First-principles data

Cs2LiMnC6N6 in No. 225 (uniaxial strain ε = -3% along [110]) was studied in PBE, where its average volume per atom equals 19.2 Å^3/atom. When unstrained Cs2LiMnC6N6 (Fm-3m) is measured, the volume is 18.96 Å³/atom (diffraction).
An isolated sheet of Bi3SbS6 was studied in PW91 (remark: doubtful), where its electron affinity χ equals 5.23 eV.
anatase TiO2 in No. 141 (+2% equibiaxial strain in (001), other strain components zero) was studied in GW (G₀W₀@PBE), where its calculated lowest direct bandgap equals 3.748 eV. Measurements on unstrained TiO2 (anatase, I41/amd) find a smallest direct gap of 3.5 eV.
Within PBE+SOC, a sheet of GaS (-0.75% uniaxial strain in its plane, at right angles to a shortest lattice vector) is found to have an electron affinity χ of 3.75 eV.
Within PET-MAD-S 1.6 (machine-learned potential), In2AlN3 in No. 71 is found to have an average volume per atom of 11.2 Å^3/atom.
FePtPdNi in Cmmm (+1.5% biaxial strain in the (001) plane) was studied in PBEsol, where its density of states within about 0.2 eV of the Fermi energy equals 0.990 states/eV per atom, its spin polarization near the Fermi level equals -50.25 % and its largest on-site spin moment equals 3.096 Bohr magnetons.
In2AlPSb2 in No. 8 ((001) biaxial strain, ε = +1.6%) was studied in PET-OMAD-S (machine-learned potential), where its average volume per atom equals 29.6 Å^3/atom.
Ag2S in Cmcm (+3% uniaxial strain along [100], other dimensions held) was studied in PBE, where its calculated Eg equals 1.10 eV. In the lab, unstrained Ag2S (α, monoclinic) shows a band gap of 1.0 eV (298 K, approximate).
Within AM05, CSi7 in Amm2 (-0.5% uniaxial strain along [010]) is found to have a calculated Eg of 0.00 eV.
Within PET-OMAD-S (machine-learned potential), RbSnI3 in No. 221 is found to have a polycrystalline longitudinal sound velocity of 2.330 km/s, a transverse acoustic velocity vT in polycrystalline form of 1.227 km/s and an elastic Debye temperature θD of 114.3 K.
Within PBE0@PBE, GaAlSb2 in P3m1 is found to have a calculated lowest direct bandgap of 1.700 eV.
SnWO5 in No. 107 (pressure: 2 GPa) was studied in PBEsol, where its average volume per atom equals 18.2 Å^3/atom.
RuCo in R-3m (+3.38% shear strain between [11-20] and [0001]) was studied in MACE-MPA-0 (machine-learned potential) (remark: not the ground state), where its energy difference ΔE with respect to the unstrained lattice equals 6.019 meV per atom and its shear stress component equals 4.504 GPa.
Sn3SSeTe in No. 156 was studied in PBEsol, where its bulk modulus equals 54 GPa.
HfGe2Si3N8 in C2 (-3% biaxial strain in the (001) plane, other dimensions held) was studied in rSCAN (remark: doubtful), where its orientationally averaged effective hole mass (harmonic average) equals 1.433 m0.
Within LDA, GaP in No. 186 (pressure: 10 GPa) is found to have a calculated lowest direct bandgap of 1.565 eV. Experiment gives GaP (P63mc) a band gap of 2.19 eV (nanostructure, film, 10 K, photoluminescence excitation).